Calculated properties

BSc3Tl (space group Pm-3m, No. 221) was studied in MACE-MPA-0 (machine-learned potential), where its E_f equals -0.36 eV atom⁻¹.

Ga6TiW (space group C2/m, No. 12) was studied in PET-OMat-S (machine-learned potential), where its E_f equals -0.13 eV atom⁻¹.

Within SevenNet-l3i5 (machine-learned potential), Ba3MgSi8 (space group Cmmm, No. 65) is found to have an E_f of -0.20 eV atom⁻¹.

Within PET-OMAD-S (machine-learned potential), BaI4Li2 (space group P-42m, No. 111) is found to have an E_f of -1.48 eV atom⁻¹.

Within PBE+U, Ag2TiCrO4 (space group Imma) is found to have an E_f of -1.69 eV atom⁻¹.

AlGaO3 (space group R-3, No. 148) (R-3 ordered phase, 38% dissimilar pairs) was studied in SevenNet-0 (machine-learned potential), where its E_f equals -2.45 eV atom⁻¹.

Within PBEsol, C2SiZr (space group P3m1, No. 156) (P3m1 ordered phase, 12% dissimilar pairs) is found to have an E_f of -0.07 eV atom⁻¹.

Within PBE, Cu2GeO4Pb (space group P-3m1, No. 164) is found to have an E_f of -0.73 eV atom⁻¹.

BiCrO3 (space group R32) was studied in r2SCAN, where its E_f equals -1.64 eV atom⁻¹.

C2PbTi4Zn (space group P-6m2, No. 187) was studied in r2SCAN, where its E_f equals -0.67 eV atom⁻¹.

Within PBE, NbO8TiV2 (space group Pm, No. 6) is found to have an E_f of -2.55 eV atom⁻¹.

Ge2NiPt3Si2 (space group Pm, No. 6) was studied in PBE, where its E_f equals -0.51 eV atom⁻¹.

Within PBE, InMg14Sb (space group P-6m2, No. 187) is found to have an E_f of -0.05 eV atom⁻¹.

Within PBE, spinel Co3O4 is found to have an E_f of -1.05 eV atom⁻¹. Experiment gives it a formation enthalpy of -878.6 kJ/mol (cubic, 298 K).

Al3InO6 (space group R32, No. 155) (R3 ordered phase, 38% dissimilar pairs) was studied in PBE (remark: doubtful: it includes the strain energy of another functional's geometry), where its E_f equals -2.59 eV atom⁻¹.

GeSi (space group P3m1, No. 156) was studied in PBEsol, where its E_f equals 0.03 eV atom⁻¹.

Fe4LaSb12 (space group Im-3, No. 204) was studied in PBE (remark: doubtful: it includes the strain energy of another functional's geometry), where its E_f equals -0.08 eV atom⁻¹.

NiSbTm (space group F-43m, No. 216) was studied in PBEsol, where its E_f equals -0.76 eV atom⁻¹.

LaO6RbRu2 (space group P4/mmm, No. 123) was studied in optB86b-vdW (remark: doubtful: it includes the strain energy of another functional's geometry), where its E_f equals -1.92 eV atom⁻¹.

Within PBE, GeHfO6Pb (space group P2, No. 3) is found to have an E_f of -1.70 eV atom⁻¹.

Ga4Mn (space group Im-3m, No. 229) was studied in PET-OMat-S (machine-learned potential), where its E_f equals -0.18 eV atom⁻¹.

Within MACE-MPA-0 (machine-learned potential), Co3Fe2Ni3 (space group Fmmm, No. 69) is found to have an E_f of -0.03 eV atom⁻¹.

Within r2SCAN, 6R-CaSi2 (space group R-3m, No. 166) is found to have an E_f of -0.43 eV atom⁻¹. When it is measured, the formation enthalpy is -113.4 kJ/mol, or -0.3918 eV/atom (6-layer polytype, powder, 298 K, Knudsen effusion mass spectrometry and microbalance).

HgPbSe2 (space group P3m1, No. 156) was studied in WC, where its E_f equals -0.21 eV atom⁻¹.

GaNb2Rh (space group Pmmm, No. 47) was studied in PBEsol, where its E_f equals -0.42 eV atom⁻¹.

Within LDA, Ag2Au3Pt4Sn3 (space group P-3m1, No. 164) (remark: doubtful: it includes the strain energy of another functional's geometry) is found to have an E_f of -0.15 eV atom⁻¹.

HfTiSe4 (space group Cmmm) was studied in WC (remark: doubtful: it includes the strain energy of another functional's geometry), where its E_f equals -1.08 eV atom⁻¹.

Cu2Mg3O5 (space group R-3m, No. 166) was studied in PBE (remark: doubtful: it includes the strain energy of another functional's geometry), where its E_f equals -1.66 eV atom⁻¹.

BiSSeTl (space group C2/m, No. 12) was studied in MACE-MPA-0 (machine-learned potential), where its E_f equals -0.45 eV atom⁻¹.

Within r2SCAN, Si2TaTi (space group Cmmm, No. 65) is found to have an E_f of -0.38 eV atom⁻¹.

Within r2SCAN, S6SeZn7 (space group Imm2, No. 44) is found to have an E_f of -0.96 eV atom⁻¹.

Within SevenNet-l3i5 (machine-learned potential), Al2BLa (space group P6222, No. 180) is found to have an E_f of -0.23 eV atom⁻¹.